crystal	symmetry	case	functional	result	measured
tetragonal lead iron tantalate	No. 123	-	PET-OMat-S (machine-learned potential)	elastic constant C44 64.29 GPa	-
spinel silicon nitride	-	-	PBE	lowest optical phonon at the zone centre (negative if imaginary) 304.8 cm⁻¹; mean electronic relative permittivity 5.296; long-wavelength refractive index (mean over directions) 2.301; birefringence (extraordinary less ordinary index) 0.000	Si3N4 (amorphous): refractive index = 2 (transparent range); Si3N4 (phase not stated): electronic permittivity = 4
SnGeO4	Cmmm	+2% biaxial strain in the (001) plane, other dimensions held	PBE0@PBE	calculated band gap 3.06 eV	-
orthorhombic Mo1 Nb1 Si6 W1	No. 44	at 4 GPa	PBE	volume 13.7 Å³ per atom	-
orthorhombic Mg1 O2 Zn1	No. 65	+0.8% biaxial strain in the (001) plane	HSE06@PBE	calculated band gap 3.67 eV	Mg1 O2 Zn1 (alloy, P63mc): band gap = 4.5 eV (film)
trigonal Ga1 In1 S1 Se1	No. 156	at 3 GPa	PBE+D3(BJ)	calculated smallest direct gap 0.726 eV	-
tetragonal Al2 C1 P1 Tl1	No. 99	-	rev-vdW-DF2	lattice constant a 3.823 Å; lattice constant c 6.803 Å; density 5.031 g/cm³; mean distance to the nearest neighbour 2.244 Å	-
monoclinic Mo1 Te8 Ti1 Zr2	No. 10	-	rev-vdW-DF2	density of states within about 0.4 eV of the Fermi level 0.585 states/eV per atom	-
ZB indium(III) arsenide	-	+1.5% uniaxial strain along [111]	LDA	lattice constant a 6.043 Å; density 5.712 g/cm³; mean distance to the nearest neighbour 2.613 Å; shortest distance from In to its first shell of neighbours 2.613 Å; longest distance from In to its first shell of neighbours 2.627 Å; mean transverse strain -0.360 %	unstrained InAs (cubic, F-43m): density = 5.667 g/cm³ (300 K); unstrained InAs (zincblende, F-43m): a = 6.04 Å (293 K)
trigonal Ga1 In2 Se4	No. 156	-	vdW-DF-C09	energy of formation -0.47 eV per atom	-
monoclinic Cd1 Hg2 S6 Zn3	No. 8	-	PBEsol	energy of formation -0.54 eV per atom	-
tetragonal Ag2 Al1 Ga1 Te4	No. 82	-	PET-OMAD-S+D3(BJ) (machine-learned potential)	volume 28.9 Å³ per atom	-
cubic Ga4 P1 Sb3	No. 215	+1% biaxial strain in the (001) plane	PBE	volume 27.9 Å³ per atom	-
Sc2Pt3Si2	Pbam	+0.75% biaxial strain in the (010) plane	PBE	density of states within about 0.4 eV of the Fermi level 0.251 states/eV per atom; energy relative to the unstrained cell 1.704 meV/atom; mean in-plane stress, positive in tension 2.201 GPa	-
trigonal C3 Si3 Sn1 Ti1	No. 156	-	SevenNet-l3i5 (machine-learned potential)	energy of formation 0.35 eV per atom	-
orthorhombic Ba1 O6 Ru2 Sr1	No. 44	-2.4% biaxial strain in the (001) plane	PBE	calculated band gap 0.00 eV	-